formula; space group; system; lab value; theory; remark; result
LaLuO₃ (lanthanum lutetium oxide); P6̄m2, #187; -; -; HSE06; -; atomic volume 20.0 Å^3/atom
(010)-oriented La₂MnNiO₆ surface; P2₁/c, #14; slab thickness = 5.4 Å; -; HSE06; -; surface formation energy 1.23 J m⁻²
(100)-oriented Sc₅AsSe₅ surface; C2/m, #12; slab thickness = 17.1 Å; -; HSE12s; -; calculated VBM–CBM gap 0.00 eV
V₂Te; P4/nmm, #129; Se substitutional on Te (Se_{Te}), 1 of 8 replaced; -; r2SCAN+D3(BJ); -; "a-axis length 3.199 Å; cell length c 10.35 Å; average distance from the impurity site to the 9 nearest atoms 2.842 Å; relative change in volume per atom -1.062 %"
InSiTe₃; -; atomically thin sheet; -; sX-LDA; -; valence band maximum below the vacuum level 5.74 eV
HfZrSn; P4/nmm; -; -; MACE-MPA-0 (machine-learned potential); without LO-TO splitting; highest-frequency Γ mode without LO–TO splitting 168 1/cm
Ge4SSeTe2; R3m; neutral O interstitial, 32-atom cell, from the pure elements; -; MS1; doubtful: it includes the strain energy of another functional's geometry; formation energy -0.52 eV
(100)-oriented Na₂AgAsS₄ surface; I4̄, #82; slab thickness = 10.5 Å; -; HSE06; -; "mean nearest-neighbor separation 2.380 Å; separation of the film's two opposite outermost atomic planes 9.590 Å; shortest interatomic distance 2.128 Å"
Hf₂WAl₃; R3̄m, #166; Sn substitutional on Al (Sn_{Al}), 1 of 12 replaced; -; HSE06; -; density of states within about 0.4 eV of the Fermi energy 0.424 states/eV per atom
α-PbO2-type stannic oxide; -; Au substitutional on Sn (Au_{Sn}), dopant: Au, 25%; SnO2 (Pbcn): band gap = 3.74 eV (film, optical transmission); HSE06; -; "calculated largest E_g near the Fermi energy 1.225 eV; calculated E_gap (HOMO-LUMO) 1.225 eV; net spin magnetization integrated over the cell 1 μ_B; max. atomic spin moment m_s 0.409 μ_B"
MgHgCdTe₃; P3m1, #156; Cu substitutional on Cd (Cu_{Cd}) (site 2 of 2), dopant: Cu, 16.7%; -; HSE06; doubtful: a missing or small moment may come from starting with too little spin, or none; "net spin magnetization integrated over the cell 0.000 μ_B; max. atomic spin moment m_s 0.000 μ_B"
GaScAlN₂P; Cm, #8; -; -; r2SCAN; -; formation energy per atom -0.98 eV atom⁻¹
AgAl7; P4/mmm; neutral Al interstitial, 32-atom cell; -; r2SCAN; -; density of states within about 0.4 eV of the Fermi energy 0.334 states/eV per atom
Sc₄SnBi; Imma, #74; -; -; r2SCAN; -; atomic volume 24.2 Å^3/atom
In₂Ga₄Te₅Se; -; neutral Se antisite on the Te site (Se_{Te}) (site 5 of 5) in a sheet, periodic cell with 36 atoms; -; HSE06; -; "calculated largest E_g near the Fermi energy 2.178 eV; calculated E_gap (HOMO-LUMO) 2.178 eV"
(101̄0)-oriented Sc₃AgAl₃Ge₂ surface; P6̄2m, #189; slab thickness = 5.8 Å; -; r2SCAN+D3(BJ); -; density of states within about 0.2 eV of the Fermi energy 0.230 states/eV per atom